First-principles data

| Compound | Space group | Theory | Result | measured |
|---|---|---|---|---|
| NiPt5Cu4 | P4/mmm | r²SCAN | saturation magnetic polarisation Js 0.16 T; P(EF) -29 % | - |
| Y5Rh2Ga | I4/mcm | r²SCAN | saturation magnetic polarisation Js 0.033 T; P(EF) 6 % | - |
| TiW | Fd-3m | r²SCAN | saturation magnetic polarisation Js 0.30 T; P(EF) -23 % | - |
| Nb₂WTe₄Se₂ | R3m, rhombohedral | r2SCAN+rVV10 | saturation magnetic polarisation Js 0.00 T; P(EF) 1 % | - |
| MnV5I12 | C2/m | r2SCAN+U+rVV10 | saturation magnetic polarisation Js 0.39 T | - |
| GdFeCoSi2 | I-4m2 | r²SCAN | saturation magnetic polarisation Js 1.08 T; P(EF) 1 % | - |
| Mn₂PaTaO₈ | Imm2, orthorhombic | r2SCAN+U | saturation magnetic polarisation Js 0.63 T | - |
| Co3O5F | P2/m | r2SCAN+U | saturation magnetic polarisation Js 0.30 T; P(EF) -100 % | - |
| InVSe2 | Cm | r2SCAN+rVV10 | saturation magnetic polarisation Js 0.25 T | - |
| Tl₂Cd₃PuF₁₂ | R3̄m, rhombohedral | r2SCAN+U | saturation magnetic polarisation Js 0.12 T | - |
| Rb2CrNpS4 | P2/m | r2SCAN+rVV10 | saturation magnetic polarisation Js 0.41 T; P(EF) 100 % | - |
| Cs₂MnI₂Br₄ | I4/mmm, tetragonal | r2SCAN+U+rVV10 | saturation magnetic polarisation Js 0.11 T | - |
| CrIrO₄ | Cmmm, orthorhombic | r2SCAN+U | saturation magnetic polarisation Js 0.31 T; P(EF) 1 % | - |
| BaPa₄O₁₀ | I4/mmm, tetragonal | r²SCAN | saturation magnetic polarisation Js 0.095 T; P(EF) 62 % | - |
| Rb₂CaMnF₆ | Fm3̄m, cubic | r2SCAN+U | saturation magnetic polarisation Js 0.36 T | - |
| CsPuCl14 | C2 | r2SCAN+rVV10 | saturation magnetic polarisation Js 0.064 T; P(EF) 65 % | - |
| V4AuC2Sb | P-6m2 | r²SCAN | saturation magnetic polarisation Js 0.059 T; P(EF) 15 % | - |
| ScPuF6 | Fm-3m | r2SCAN+U | saturation magnetic polarisation Js 0.36 T | - |
| Zr₂PtGa₃ | Fmmm, orthorhombic | r²SCAN | saturation magnetic polarisation Js 0.021 T; P(EF) 11 % | - |
| Sr₂NpVO₆ | P2₁/c, monoclinic | r²SCAN | saturation magnetic polarisation Js 0.34 T | - |
| Ba₅Au₂ | C2/c, monoclinic | r²SCAN | saturation magnetic polarisation Js 0.019 T; P(EF) 5 % | - |
| Zr₅RuCu₄ | P4/mmm, tetragonal | r²SCAN | saturation magnetic polarisation Js 0.17 T; P(EF) -1 % | - |
| Y₁₂Ni₆Sb | Im3̄, cubic | r²SCAN | saturation magnetic polarisation Js 0.029 T; P(EF) -18 % | - |
| Sr₄AlIrO₈ | P2₁/c, monoclinic | r²SCAN | saturation magnetic polarisation Js 0.12 T; P(EF) -100 % | - |
| Ra₂LaIrO₆ | Fm3̄m, cubic | r²SCAN | saturation magnetic polarisation Js 0.14 T; P(EF) -100 % | - |
| CaNpCl₆ | R3̄, rhombohedral | r2SCAN+rVV10 | saturation magnetic polarisation Js 0.16 T | - |
| spodiosite-type Ca₂CrO₄Cl | - | r2SCAN+U | saturation magnetic polarisation Js 0.096 T | - |
| FeCo₃ | Pnma, orthorhombic | r²SCAN | saturation magnetic polarisation Js 2.14 T; P(EF) -71 % | - |
| Fe₃Co₃Si₂ | Pmmm, orthorhombic | r²SCAN | saturation magnetic polarisation Js 1.47 T; P(EF) 49 % | Fe1.5Co1.5Si (alloy, Fm-3m): saturation moment per atom = 1.405 μB (1.8 K, SQUID magnetometry) |
| Cs₂CeNp₃O₁₂ | R3̄m, rhombohedral | r2SCAN+U | saturation magnetic polarisation Js 0.034 T | - |
| AlCrCl₆ | C2, monoclinic | r2SCAN+U+rVV10 | saturation magnetic polarisation Js 0.20 T | - |
| LuZrSb | I4/mmm, tetragonal | r²SCAN | saturation magnetic polarisation Js 0.019 T; P(EF) -11 % | - |